DFT results

ScZn2 in P63/mmc by r²SCAN -> lattice parameter a 5.219 Å, c-axis lattice parameter 8.400 Å [experimental value: a = 5.251, c = 8.477 Å (single crystal, single-crystal diffraction)]
layered hexagonal (held flat) Al0.67Sc0.33N with P on 8.33% of the anion sites, stress-free, one quasi-random Al32Sc16P4N44 cell by r²SCAN (remark: not checked against measurements) -> lattice parameter a 3.478 Å, c-axis lattice parameter 4.441 Å
Ga-doped wurtzite Al$_{0.67}$Sc$_{0.33}$N with Ga on 8.33% of cation sites, no applied stress, one SQS realization with cell contents Al$_{28}$Sc$_{16}$Ga$_{4}$N$_{48}$ by HSE06 (remark: not checked against measurements) -> lattice parameter a 3.267 Å, c-axis lattice parameter 5.024 Å
layered hexagonal (held flat) AlN with Mg on 16.7% of the cation sites and Zr on 16.7% of the cation sites, stress-free, one quasi-random Al32Mg8Zr8N48 cell by r²SCAN (remark: not checked against measurements) -> lattice parameter a 3.420 Å, c-axis lattice parameter 4.311 Å
layered hexagonal (held flat) Al$_{0.75}$Sc$_{0.25}$N with O on 12.5% of anion sites and compensating vacancies on 4.17% of cation sites, no applied stress, one SQS realization with cell contents Al$_{34}$Sc$_{12}$N$_{42}$O$_{6}$ by LDA (remark: not checked against measurements) -> lattice parameter a 3.384 Å, c-axis lattice parameter 4.166 Å
rutile-structured TiO$_{2}$, (110) film at +1% biaxial strain, space group Imma, the ideal rutile cell's axes a ≤ b by LDA (remark: not checked against measurements) -> lattice parameter a 4.564 Å, unit-cell dimension b 4.564 Å, c-axis lattice constant 2.948 Å, volume per f.u. 30.70 Å3, maximum angular distortion of the unit cell from 90° 0.8 degrees
AlN held in the flat h-BN-type structure with 16.7% cation substitution by scandium arranged as complete [0001] columns, σ = 0, Al$_{40}$Sc$_{8}$N$_{48}$ supercell by r²SCAN -> lattice parameter a 3.354 Å, c-axis lattice parameter 4.250 Å
calcium and silicon co-doped AlN, rocksalt phase, at 12.5% and 12.5% of the cation sites, respectively, no applied stress, one SQS realization with cell contents Al$_{36}$Ca$_{6}$Si$_{6}$N$_{48}$ by PBEsol (remark: not checked against measurements) -> lattice parameter a 4.145 Å
scandium-doped wurtzite GaN (33.3% of cation sites) with dopants filling consecutive basal planes in turn, σ = 0, Ga$_{32}$Sc$_{16}$N$_{48}$ supercell by r2SCAN+rVV10 -> lattice parameter a 3.279 Å, c-axis lattice parameter 5.280 Å
TiO$_{2}$ in the anatase structure with Ti-site substitution of 2 Te per 8 f.u., SQS, no configurational averaging, zero stress, space group: P$\bar{1}$, axes: ideal anatase cell, a ≤ b by r2SCAN+rVV10 (remark: not checked against measurements) -> lattice parameter a 3.773 Å, unit-cell dimension b 3.864 Å, c-axis lattice constant 10.745 Å, volume per f.u. 38.68 Å3, maximum angular distortion of the unit cell from 90° 6.6 degrees
rutile-structured TiO$_{2}$ with Ti-site co-substitution of 2 Y and 1 Mo per 8-f.u. supercell, lowest-energy atomic arrangement found, Imm2 after optimization at zero stress, referred to ideal rutile axes a ≤ b by r2SCAN+rVV10 (remark: not checked against measurements) -> lattice parameter a 4.753 Å, unit-cell dimension b 4.753 Å, c-axis lattice constant 3.175 Å, volume per f.u. 35.74 Å3, maximum angular distortion of the unit cell from 90° 4.9 degrees
Y-doped layered hexagonal AlN (25% of cation sites, layers held flat), no applied stress, one SQS realization with cell contents Al$_{36}$Y$_{12}$N$_{48}$ by LDA (remark: not checked against measurements) -> lattice parameter a 3.438 Å, c-axis lattice parameter 4.403 Å
calcium and hafnium co-doped Al$_{0.75}$Sc$_{0.25}$N, rocksalt phase, at 2.08% and 2.08% of the cation sites, respectively, no applied stress, one SQS realization with cell contents Al$_{34}$Sc$_{12}$HfCaN$_{48}$ by r2SCAN+rVV10 (remark: not checked against measurements) -> lattice parameter a 4.203 Å
layered hexagonal (held flat) Al0.75Sc0.25N with Ga on 16.7% of the cation sites, clamped to the wurtzite phase's (0001) plane at -3% biaxial strain, one quasi-random Al28Sc12Ga8N48 cell by PBEsol (remark: not checked against measurements) -> lattice parameter a 3.135 Å, c-axis lattice parameter 4.758 Å
Mg/Hf co-doped zinc-blende AlN (8.33% Mg and 8.33% Hf, as fractions of cation sites), no applied stress, one SQS realization with cell contents Al$_{40}$Mg$_{4}$Hf$_{4}$N$_{48}$ by r2SCAN+rVV10 (remark: not checked against measurements) -> lattice parameter a 4.439 Å
polar orthorhombic (Pca21) HfO2 with Y on 12.5% of the cation sites and Nb on 12.5% of the cation sites, stress-free, one quasi-random Hf24Y4Nb4O64 cell by r²SCAN (remark: not checked against measurements) -> lattice parameter a 5.271 Å, cell length b 5.054 Å, c-axis lattice parameter 5.087 Å
rs-Al$_{0.67}$Sc$_{0.33}$N doped with 6.25 cat.% Be and compensated by V_N on 2.08% of the N sites, no applied stress, one SQS realization with cell contents Al$_{29}$Sc$_{16}$Be$_{3}$N$_{47}$ by PBEsol (remark: not checked against measurements) -> lattice parameter a 4.211 Å
CsCl-type CaHg in Pm-3m by RPBE -> lattice parameter a 3.869 Å [experimental value: a = 3.758 Å (CsCl type)]
rutile TiO$_{2}$ with 4 Ti replaced by Al and 2 oxygen vacancies in a supercell of 8 formula units, lowest-energy config. found, stress = 0, SG P1, ideal rutile axes, a ≤ b by r2SCAN+rVV10 (remark: not checked against measurements; the rutile cell is probably only metastable) -> lattice parameter a 4.480 Å, unit-cell dimension b 4.507 Å, c-axis lattice constant 2.936 Å, volume per f.u. 29.63 Å3, maximum angular distortion of the unit cell from 90° 0.7 degrees
polar orthorhombic (Pca21) ZrO$_{2}$ with 12.5% Ce on the cation sites, the dopants filling adjacent cation planes in turn, normal to the a axis, σ = 0, Zr$_{28}$Ce$_{4}$O$_{64}$ supercell by LDA -> lattice parameter a 5.249 Å, cell length b 5.069 Å, c-axis lattice parameter 5.080 Å
HfO$_{2}$ (polar orthorhombic Pca2₁) doped with Sr on 3.12% of the cation sublattice and charge-balanced by vacancies on 1.56% of O sites, (111) film, in-plane biaxial strain +3%, a single quasi-random Hf$_{31}$SrO$_{63}$ configuration by r2SCAN+rVV10 (remark: not checked against measurements) -> lattice parameter a 5.313 Å, cell length b 5.087 Å, c-axis lattice parameter 5.115 Å
Hf$_{0.5}$Zr$_{0.5}$O$_{2}$ (polar orthorhombic Pca2₁) doped with Ba on 3.12% of the cation sublattice and charge-balanced by vacancies on 1.56% of O sites, (001) film, in-plane biaxial strain +2%, a single quasi-random Zr$_{16}$Hf$_{15}$BaO$_{63}$ configuration by r2SCAN+rVV10 (remark: not checked against measurements) -> lattice parameter a 5.377 Å, cell length b 5.143 Å, c-axis lattice parameter 5.034 Å
TiO$_{2}$:Ta (rutile, 4 Ta_Ti and 1 V_Ti in 16 formula units), lowest-energy config. found, stress = 0, SG F$_{222}$, ideal rutile axes, a ≤ b by r2SCAN+rVV10 (remark: not checked against measurements; the rutile cell can't hold a distortion that may lower it) -> lattice parameter a 4.642 Å, unit-cell dimension b 4.642 Å, c-axis lattice constant 2.969 Å, volume per f.u. 31.98 Å3, maximum angular distortion of the unit cell from 90° 0.4 degrees
hexagonal C (carbon) in P6$_{3}$/mmc, hexagonal, graphitic phase by optB88-vdW -> lattice parameter a 2.466 Å, c-axis lattice parameter 6.709 Å